DFT results

Task: estimate the HSE06 result for Ti4RhPd [P4/mmm] (remark: without LO-TO splitting).
Answer: highest phonon wavenumber at q = 0 (without LO–TO splitting) 341 cm⁻¹

Task: estimate the GGA-PBEsol result for Cs4KCuO2Se [P4/mmm] (remark: without LO-TO splitting).
Answer: highest phonon wavenumber at q = 0 (without LO–TO splitting) 617 cm⁻¹

Q: What does GGA-PBEsol give for W$_{3}$Mo$_{5}$ [P4mm]?
A: The elastic constant C$_{44}$ is 118.7 GPa, the VRH Poisson's ratio is 0.304, the longitudinal wave velocity of the polycrystalline aggregate is 5.857 km/s, the polycrystalline transverse sound velocity is 3.107 km/s and the θ$_{D}$ from the mean sound velocity is 415.0 K.

Task: estimate the mBJ result for Cu$_{2}$TlBSe$_{4}$ [I$\bar{4}$] (remark: doubtful).
Answer: hole effective mass m$_{h}$* harmonically averaged over directions 0.251 m₀

Q: What does HSE06 give for copper germanium telluride [Imm2]?
A: The average volume per atom is 27 Å3/atom.

Task: estimate the HSE06+BSE result for hexagonal Y2O2S [P-3m1].
Answer: 589 nm refractive index with excitonic contributions included 2.276
As measured, it has a refractive index of 2.15.

Task: estimate the LDA result for CaAg$_{2}$ [Imma] (+1.5% (010) biaxial strain).
Answer: computed VBM–CBM gap 0.0 eV

Task: estimate the GGA-PBEsol result for VAu$_{4}$ [I4/mmm] (-3% (001) biaxial strain).
Answer: softest optical mode frequency at q = 0 (negative if unstable) 35.09 cm⁻¹

Task: estimate the GGA-PBEsol result for brownmillerite Sr$_{2}$In$_{2}$O$_{5}$ [Ima2] (-2.4% (100) biaxial strain).
Answer: average volume per atom 15 Å3/atom
In the lab, unstrained Sr2In2O5 (Ima2) shows a volume of 15.46 Å³/atom (diffraction).

Q: What does optB88-vdW give for Y2CuAgC [P4/mmm] (remark: without LO-TO splitting)?
A: The highest phonon wavenumber at q = 0 (without LO–TO splitting) is 655 cm⁻¹.

Q: What does GGA-PBEsol give for Bi$_{4}$O$_{7}$ [P$\bar{1}$] (+2% (001) biaxial strain)?
A: The average volume per atom is 16 Å3/atom.
Experiment gives unstrained Bi4O7 (P-1) a volume of 15.47 Å³/atom (diffraction).

Task: estimate the LDA result for Hg$_{3}$Ag [Cmmm] (remark: doubtful: it relaxed to a cell whose proportions differ from the given one's by over 8%).
Answer: polycrystalline shear modulus in the Voigt-Reuss-Hill approximation 32.84 GPa, E$_{VRH}$ 91.99 GPa, VRH Poisson's ratio 0.401, longitudinal wave velocity of the polycrystalline aggregate 3.498 km/s, polycrystalline transverse sound velocity 1.423 km/s and θ$_{D}$ from the mean sound velocity 182.5 K

Q: What does GGA-PBEsol give for KSnGaF$_{6}$ [P312]?
A: The hole effective mass m$_{h}$* harmonically averaged over directions is 1.113 m₀, the polycrystalline shear modulus in the Voigt-Reuss-Hill approximation is 8.82 GPa, the E$_{VRH}$ is 25.16 GPa, the elastic constant C$_{11}$ is 81.58 GPa and the elastic constant C$_{12}$ is 75.70 GPa.

Q: What does sX-LDA give for MgZrN$_{2}$ [R$\bar{3}$m] (pressure: 5 GPa)?
A: The computed minimum direct energy gap is 2.862 eV.

Q: What does PET-OMAD-S (machine-learned potential) give for Mg$_{6}$Si$_{2}$N [Fm$\bar{3}$m]?
A: The incompressibility is 62 GPa.

Task: estimate the GGA-PBEsol result for LiSr$_{2}$AgO$_{4}$ [P4/mmm].
Answer: computed minimum direct energy gap 0.778 eV

Task: estimate the r²SCAN result for Ga$_{5}$PAsSb$_{3}$ [R3m] (remark: without LO-TO splitting).
Answer: highest phonon wavenumber at q = 0 (without LO–TO splitting) 346 cm⁻¹

Task: estimate the TASK result for Sc$_{4}$SiO$_{8}$ [C2/m].
Answer: computed VBM–CBM gap 4.8 eV

Task: estimate the r2SCAN+rVV10 result for SiSe2 [P63mc].
Answer: average volume per atom 22 Å3/atom
In the lab, SiSe2 (Ibam) shows a volume of 28.28 Å³/atom (diffraction).

Task: estimate the r2SCAN+rVV10 result for SnPbMg$_{2}$SeTe$_{3}$ [Pm].
Answer: computed VBM–CBM gap 1.3 eV

Task: estimate the PBEsol+DMFT result for A15 Mo$_{3}$Sn [Pm$\bar{3}$n].
Answer: max. long-lived d moment (PM state) 0.074 Bohr magnetons, maximum short-time (τ = 0) d-shell moment 1.768 Bohr magnetons and mass enhancement factor 1.119

Q: What does GGA-PBEsol give for B19 MoPt?
A: The formation enthalpy is -0.4 eV atom⁻¹.

Task: estimate the HISS result for Al$_{2}$C [P$\bar{3}$m1] (lattice fixed to that of Al$_{2}$B).
Answer: computed VBM–CBM gap 0.0 eV

Q: What does r²SCAN give for SrGaH$_{5}$ [F$\bar{4}$3m] (lattice fixed to that of BaGaH$_{5}$) (remark: without LO-TO splitting)?
A: The highest phonon wavenumber at q = 0 (without LO–TO splitting) is 1860 cm⁻¹.